chalcopyrite InCuS2, Pb dopant on a Cu site, on 1 of 8 sublattice sites by DFT (PBEsol) => unit-cell parameter a 5.566 Å, cell parameter along the c axis 11.23 Å, average bond length at the dopant site (4 nearest neighbors) 2.773 Å, ΔV_atom/V_atom 5.122 %
Nb [Im-3m] by DFT (PBEsol) => unit-cell parameter a 3.267 Å, ρ 8.850 g/cm3, mean nearest-neighbor separation 2.829 Å, minimum interatomic distance 2.829 Å [experimental value: a = 3.3 Å (body-centred cubic, 300 K, X-ray diffraction), density 8.57 g/cm³ (bc cubic, 293 K)]
α-Si3N4 [P31c, #159], vanadium dopant on a Si site (site 1 of 2), on 1 of 12 sublattice sites by DFT (PBE) => unit-cell parameter a 7.859 Å, cell parameter along the c axis 5.703 Å, average bond length at the dopant site (4 nearest neighbors) 1.873 Å, ΔV_atom/V_atom 1.852 %
Al4PAs3 [Pmm2, #25] by r2SCAN meta-GGA => unit-cell parameter a 3.977 Å, length of lattice vector b 7.955 Å, cell parameter along the c axis 5.624 Å
Co2LiO4 [Imma, #74], Na dopant on a Li site, on 1 of 4 sublattice sites by DFT (PBEsol) => unit-cell parameter a 5.584 Å, length of lattice vector b 5.705 Å, cell parameter along the c axis 8.079 Å, average bond length at the dopant site (6 nearest neighbors) 2.141 Å, ΔV_atom/V_atom 2.436 %
WNbS3Se [P1, #1] by r2SCAN+D3(BJ) => unit-cell parameter a 3.287 Å, length of lattice vector b 5.702 Å, cell parameter along the c axis 12.79 Å
MoSeTe [P6_3mc, #186], Sb dopant on a Se site, biaxial ε_∥ = +1% on (0001), doping level 1/8 by PBE+D3(BJ) => unit-cell parameter a 3.420 Å, cell parameter along the c axis 12.96 Å, average bond length at the dopant site (3 nearest neighbors) 2.715 Å, ΔV_atom/V_atom -1.096 %
Co3Ti3GeSi2 [P-62m, #189] by r2SCAN meta-GGA => unit-cell parameter a 5.999 Å, cell parameter along the c axis 3.757 Å